AlVO4 (Cmcm) | r2SCAN | volume: 10.8 Å³ per atom
PdAuZn (I4mm, No. 107), +0.75% biaxial strain in the (001) plane | r2SCAN | volume: 15.2 Å³ per atom
ZrPtGa (P63/mmc, No. 194), +1.5% uniaxial strain along [11-20] | SOGGA | volume: 16.7 Å³ per atom
BeCdSe2 (P-4m2, No. 115) | MACE-MPA-0 (machine-learned potential) | volume: 23.1 Å³ per atom
In2AuSn2 (P3m1) | SOGGA | volume: 25.1 Å³ per atom
Ag2HgGeSSe3 (Cm, No. 8), +0.5% biaxial strain in the (001) plane | PET-OMAD-S (machine-learned potential) | volume: 25.0 Å³ per atom
Mg3Pt2In (P4/mmm) | LDA | volume: 17.0 Å³ per atom
LaVO4 (lanthanum vanadate) (P4/nbm, No. 125), at 3 GPa | optPBE-vdW | volume: 13.4 Å³ per atom; vs observed: LaVO4 (P21/c) at ambient pressure: volume 13.90 Å³/atom (293 K, diffraction)
TiNbSiGe (Pmm2, No. 25) | r²SCAN-L | volume: 16.0 Å³ per atom
LaHfPt2Ge2 (P-3m1, No. 164) | PBEsol | volume: 19.5 Å³ per atom
BaSrAu4Ag2Zn4 (C2/m, No. 12) | HSE06 | volume: 21.9 Å³ per atom
ZrNi6Al (P4/mmm, No. 123), -1.5% biaxial strain in the (110) plane | EAM (force field) | volume: 12.3 Å³ per atom